When the (010) CsRbPb₂Bi₂ surface [Imm2] (10.5-Å-thick slab) is calculated with N12, the electron affinity is 2.7 eV.
We ran DFT-PBEsol on the (100) Pb₅S₃SeTe surface [Imm2] (8.5-Å-thick slab) and found that its electron affinity is 3.7 eV.
We ran HISS on the (100) Fr₂HgF₂Cl₂ surface [I4/mmm] (9.9-Å-thick slab) and found that its electron affinity is 2.3 eV.
We ran DFT-PBEsol on the (010) surface of Ga3AlSeTe5 [Cm] (8.3 Å film) and found that its electron affinity is 4.0 eV.
When the (112̄0) NaO surface [P6₃/mmc] (9.2-Å-thick slab) is calculated with hybrid DFT (HSE06), the electron affinity is 1.0 eV.
We ran r²SCAN+D3(BJ)-ATM on the (11-20) surface of BaMoF6 [R-3m] (3.7 Å film) and found that its electron affinity is 4.6 eV.
We ran r²SCAN+D3(BJ) on the (112̄0) RbLiGeF₆ surface [P312] (5.2-Å-thick slab) and found that its electron affinity is 2.2 eV.
As measured, KBr (Fm-3m) has an electron affinity of 0.9 eV (published photoelectric threshold minus luminescence-excitation gap). We ran DFT-PBEsol on the (001) rocksalt KBr surface (16.4-Å-thick slab) and found that its electron affinity is 1.6 eV.
When the (010) surface of K2HSBr [P21/m] (12.0 Å film) is calculated with DFT-PBEsol, the electron affinity is 1.8 eV.
When the (110) PbCO₂Cl surface [C2/m] (16.6-Å-thick slab) is calculated with DFT-PBEsol, the electron affinity is 3.5 eV.
When the (010) GaAl₂P₂Sb surface [Cm] (10.0-Å-thick slab) is calculated with r²SCAN+SOC, the electron affinity is 4.3 eV.
When the (100) K₂NaI₃ surface [Immm] (7.2-Å-thick slab) is calculated with PBEsol+D3(BJ), the electron affinity is 2.2 eV.
We ran DFT-PBEsol on the (001) pyrite-type FeTe₂ surface [Pa3̄] (15.4-Å-thick slab) and found that its electron affinity is 4.6 eV.
We ran DFT (r2SCAN) on the (112̄0) MgPbSSe surface [P6̄m2] (8.0-Å-thick slab) and found that its electron affinity is 3.4 eV.
When a (100) thin film of KMnF₃ (roughly 9 Å in thickness, outermost F sites occupied by Cl) is calculated with hybrid DFT (HSE06), the electron affinity is 2.9 eV.
When the (110) surface of MgZnTe2 [I-42d] (20.0 Å film) is calculated with r²SCAN+rVV10, the electron affinity is 3.2 eV.